Simulation summary

Task: estimate the HSEsol result for GdFeO3 (Pnma).
Answer: static dielectric constant 25.8

Q: What does revTPSS give for L12 FeNi3 (Pm-3m)?
A: The spin moment of Fe is 2.93 μB and the spin moment of Ni is 0.71 μB.
Measurements on it find an ordered moment of 2.97 μB (Cu3Au type, for Fe, ordered, neutron diffraction) and an ordered moment of 0.62 μB (for Ni, reduced to 0 K).